Calculated properties

PBEsol0 predicts that cubic KCdF3 (space group Pm-3m) has a theoretical minimum direct band gap of 7.399 eV. PBEsol predicts that LaYH₆O₆ (space group No. 174) (biaxial ε∥ = -2.4%, (0001) plane) has a V/N of 8.9 Å³ per atom. As measured, unstrained CoCl2 (rhombohedral, R-3m) has an ordered moment of 3.1 μB (for Co, neutron diffraction). LDA gives CoCl₂ (cobalt(II) chloride) (space group No. 164) (lattice parameters set to CoBr₂ values) a highest spin magnetic moment among all atomic sites of 2.430 μB. PBE predicts that HfSiC₂ (space group No. 156) (+3% (0001) biaxial strain, out-of-plane dimension fixed) has a ⟨dNN⟩ of 2.024 Å, a minimum first-shell coordination distance d_min of Si of 1.905 Å and a d_max from Si to its first coordination shell of 2.066 Å. EAM (force field) predicts that L12 AuCu3 (space group Pm-3m) (+2% uniaxial strain along [001]) has a strain energy of 1.495 meV/atom and a uniaxial stress (tension positive) of 1.885 GPa. PBEsol gives InBBi₂ (space group No. 160) (lattice parameters set to InBSb₂ values) an average DOS within approximately ±0.2 eV of the Fermi level of 0.275 states/eV per atom. PBEsol predicts that Rb₂GeSe₃ (space group No. 12) (biaxial ε∥ = +1.5%, (001) plane) has a strain energy of 1.155 meV/atom and an average in-plane stress (σxx + σyy)/2 (tensile > 0) of 0.377 GPa. WC predicts that a sheet of NbS2 has a lowest Γ-point phonon frequency excluding acoustic modes (imaginary reported as negative) of 211.5 1/cm. SevenNet-l3i5 (machine-learned potential) gives MgCdZnO₃ (space group No. 164) (+2% (112̄0) biaxial strain, out-of-plane dimension fixed) a strain energy of 9.160 meV/atom and an average in-plane stress (σxx + σyy)/2 (tensile > 0) of 6.324 GPa. PBE gives CrFeCuIn (space group P4mm) (remark: not the ground state) a theoretical band gap of 0.00 eV. PBE predicts that SnNiTe₂ (space group No. 166) (remark: doubtful: it includes the strain energy of another functional's geometry) has a formation energy per atom of -0.10 eV atom⁻¹. r²SCAN predicts that In₃Te₂S (space group No. 164) has a formation energy per atom of -0.41 eV atom⁻¹. PBE gives TiSiC₂ (space group No. 186) a theoretical minimum direct band gap of 1.214 eV. PBEsol predicts that LiCuS (space group No. 129) has a density ρ of 4.042 g/cm^3 and a ⟨dNN⟩ of 2.386 Å. r²SCAN predicts that In₂AlP₂As (space group No. 119) has an isotropic shear modulus μ (Hill approximation) of 36.63 GPa, a VRH-averaged elastic modulus E of 93.98 GPa, a second-order elastic constant C11 of 131.0 GPa, a second-order elastic constant C12 of 32.03 GPa and a second-order elastic constant C13 of 55.43 GPa. SevenNet-0 (machine-learned potential) gives GeSi2N4 (space group P21/m) (-0.5% uniaxial strain along [001]) a V/N of 11.2 Å³ per atom. LDA predicts that BaAl₂HfO₆ (space group No. 155) has a theoretical minimum direct band gap of 3.064 eV. PET-OMat-S (machine-learned potential) gives wurtzite gallium nitride a lowest Γ-point phonon frequency excluding acoustic modes (imaginary reported as negative) of 145.8 1/cm. HSE06@PBE predicts that ordered Si₀.₅Sn₀.₅ (space group No. 186) has a theoretical band gap of 0.61 eV. SevenNet-l3i5 (machine-learned potential) predicts that ordered Sc₀.₅Ga₀.₅N (space group No. 74) has a ΔE relative to the P4/mmm configuration of -17.19 meV/atom. WC predicts that NiAl2 (space group Immm) (+2.4% shear strain between [010] and [001]) has an average DOS within approximately ±0.2 eV of the Fermi level of 0.268 states/eV per atom and a mean magnitude of the group velocity on the Fermi surface of 7.677 10⁵ m/s. PBEsol gives NaLiAg2In4S8 (space group C2) (+4.5% biaxial strain in the (001) plane) a V/N of 25.3 Å³ per atom. In the lab, unstrained BaTiO3 (P63/mmc) shows a volume of 13.21 Å³/atom (296 K, diffraction). r²SCAN predicts that hexagonal BTO (uniaxially strained by +2% along [11̄00]) has a V/N of 13.4 Å³ per atom. PBE gives Ag₃Pt (space group No. 221) (lattice parameters set to Ag₃In values) a mean magnitude of the group velocity on the Fermi surface of 8.521 10⁵ m/s, a Drude plasma energy ħω_p averaged over directions of 6.237 eV and a bulk resistivity × MFP, directional mean of 12.30 10⁻¹⁶ Ω m².